- LaNiTeO6 [C2]: DFT-r2SCAN calculated minimum direct band gap 0.88 eV
- Ga2SiS [I-42d]: r2SCAN+rVV10 calculated minimum direct band gap 1.89 eV
- AlSiTe [P-3m1]: DFT-HSE06 calculated minimum direct band gap 2.17 eV
- Pb3SnTe4 [R-3m]: DFT-HSE06 calculated minimum direct band gap 0.89 eV, calculated band gap in the presence of spin-orbit coupling 0.12 eV
- Au2SnSeS2 [Cmc21]: HSE06+D3 calculated minimum direct band gap 2.18 eV, calculated band gap in the presence of spin-orbit coupling 2.00 eV, D_calc 7.34 g/cm^3, ΔE vs. competing phases 115 meV per atom
- RaCaCu2O4 [P4/mmm]: r2SCAN+U calculated minimum direct band gap 1.12 eV, calculated band gap in the presence of spin-orbit coupling 0.63 eV
- As2SeS2 [R-3m]: HSE06+D3 calculated minimum direct band gap 1.21 eV, D_calc 4.84 g/cm^3, ΔE vs. competing phases 110 meV per atom
- CaGe2O3 [Pnma]: DFT-HSE06 calculated minimum direct band gap 2.20 eV
- RbKCO3 [C2/c]: DFT-HSE06 calculated minimum direct band gap 5.73 eV, calculated band gap in the presence of spin-orbit coupling 5.73 eV
- NdAl3(BO3)4 [R32]: DFT-HSE06 (remark: 4f levels left out) calculated minimum direct band gap 7.23 eV
- Y2ScN3 [P-3m1]: DFT-r2SCAN calculated minimum direct band gap 1.03 eV
- 1T-HfS2 [P-3m1]: DFT-HSE06 calculated minimum direct band gap 2.82 eV, calculated band gap in the presence of spin-orbit coupling 1.84 eV [measured: band gap 2.01 eV (CdI2-type layered hexagonal, single crystal, 300 K, optical absorption)]
- Ba5Bi2O2 [P4/mmm]: DFT-HSE06 calculated minimum direct band gap 0.71 eV
- ordered GaSb0.5P0.5 [I-42d]: DFT-HSE06 calculated minimum direct band gap 1.61 eV
- ordered Bi2Te2.5S0.5 [Cm]: DFT-HSE06 calculated minimum direct band gap 0.71 eV
- BaAlBO4 [P21/c]: DFT-HSE06 calculated minimum direct band gap 5.56 eV
- BaCaMgP2 [Cmc21]: DFT-HSE06 calculated minimum direct band gap 1.64 eV, calculated band gap in the presence of spin-orbit coupling 1.44 eV, D_calc 3.31 g/cm^3, ΔE vs. competing phases -27 meV per atom
- AgCuCdSiTe4 [I-4]: DFT-HSE06 calculated minimum direct band gap 1.43 eV
- Ag2SiS3 [P21/c]: DFT-HSE06 calculated minimum direct band gap 2.69 eV, D_calc 4.25 g/cm^3, ΔE vs. competing phases -1 meV per atom [measured: density 4.3988 g/cm³ (monoclinic, calculated from X-ray cell)]
- Na2ZnSnO4 [P2/m]: DFT-r2SCAN calculated minimum direct band gap 2.28 eV
- Ba4Nb2O9 [P63/m]: DFT-HSE06 calculated minimum direct band gap 5.16 eV, calculated band gap in the presence of spin-orbit coupling 5.15 eV
- Ca2V2O7 [C2/m]: DFT-HSE06 calculated minimum direct band gap 4.94 eV [measured: Ca2V2O7 (P-1): band gap 2.67 eV (powder, UV-visible absorption edge)]
- SbAs3Te6 [Cm]: HSEsol calculated minimum direct band gap 0.69 eV, D_calc 6.31 g/cm^3, ΔE vs. competing phases 13 meV per atom
- Sr2NI [R-3m]: DFT-HSE06 calculated minimum direct band gap 2.84 eV
- MgSnAsP [Cc]: DFT-HSE06 calculated minimum direct band gap 1.64 eV, calculated band gap in the presence of spin-orbit coupling 1.59 eV
- ordered Mg0.75Cd0.25S [Pmn21]: DFT-HSE06 calculated minimum direct band gap 3.85 eV, calculated band gap in the presence of spin-orbit coupling 3.84 eV, D_calc 2.78 g/cm^3, ΔE vs. competing phases 10 meV per atom
- CaO: r2SCAN0 calculated minimum direct band gap 6.86 eV, D_calc 3.41 g/cm^3, ΔE vs. competing phases -983 meV per atom [measured: smallest direct gap 7.08 eV (assigned to Γ though others put the least direct gap at X, at an unstated temperature), density 3.32 g/cm³ (theoretical density)]
- SiTe [Pnma]: DFT-HSE06 calculated minimum direct band gap 0.35 eV
- Sc6ReO12 [R-3]: DFT-HSE06 calculated minimum direct band gap 1.77 eV
- LaBiO4 [C2/c]: DFT-HSE06 calculated minimum direct band gap 2.47 eV, calculated band gap in the presence of spin-orbit coupling 2.49 eV
- Ga2GeO5 [I41/amd]: DFT-HSE06 calculated minimum direct band gap 4.32 eV
- GaVO4 [P2/c]: DFT-HSE06 calculated minimum direct band gap 2.82 eV